Simulation summary

In the lab, AlAs (F-43m) shows a volume of 22.67 Å³/atom (diffraction).
Task: estimate the GFN1-xTB (tight binding) result for aluminium arsenide.
Answer: volume 22 Å³ per atom

Experimentally, Rh (Fm-3m) has a volume of 13.75 Å³/atom (diffraction).
Q: What does PBEsol give for elemental rhodium?
A: The volume is 14 Å³ per atom.

Task: estimate the PBEsol result for AuScSn2O6 (Pmm2) (at 7.5 GPa).
Answer: volume 12 Å³ per atom

In the lab, Sc2O3 (Ia-3) shows a volume of 11.96 Å³/atom (diffraction).
Task: estimate the PET-MAD-S 1.6+D3(BJ) (machine-learned potential) result for scandium sesquioxide (Fdd2).
Answer: volume 11 Å³ per atom

Q: What does PET-MAD-S 1.6+D3(BJ) (machine-learned potential) give for InGa3Se4 (P3m1)?
A: The volume is 25 Å³ per atom.

Experiment gives Ni (Fm-3m) a volume of 10.94 Å³/atom (293 K, diffraction).
Q: What does EAM (force field) give for nickel?
A: The volume is 11 Å³ per atom.

Task: estimate the PBE result for SrCaCu2S4 (P4/mmm).
Answer: volume 21 Å³ per atom

Q: What does LDA give for Sr2RuSnO6 (I4/m) (remark: not the ground state)?
A: The volume is 12 Å³ per atom.

Task: estimate the PBEsol result for ZnCuTe2 (P4/mmm).
Answer: volume 21 Å³ per atom

Task: estimate the PBE result for Cu3AsP2Cl2 (Fmm2) (at 6 GPa).
Answer: volume 19 Å³ per atom

Task: estimate the PBE result for Hf2VN3 (P-3m1) (+2.4% biaxial strain in the (11-20) plane).
Answer: volume 11 Å³ per atom

Task: estimate the r2SCAN result for HgAl2CSi (P3m1) (at 3 GPa).
Answer: volume 17 Å³ per atom

Task: estimate the EAM (force field) result for Ti2WMoAl12 (I4/mmm) (at 3 GPa) (remark: doubtful: it relaxed to a cell whose proportions differ from the given one's by over 8%).
Answer: volume 16 Å³ per atom

Task: estimate the r2SCAN result for WMo7N8 (Cm) (+1.5% biaxial strain in the (010) plane).
Answer: volume 10 Å³ per atom

Q: What does PET-OMAD-S (machine-learned potential) give for PbZrNAs (P3m1)?
A: The volume is 22 Å³ per atom.

When unstrained Ni3Fe (Pm-3m) is measured, the volume is 11.14 Å³/atom (diffraction).
Task: estimate the PET-OMat-S (machine-learned potential) result for L12 Ni3Fe (Pm-3m) (-4.5% biaxial strain in the (001) plane).
Answer: volume 10 Å³ per atom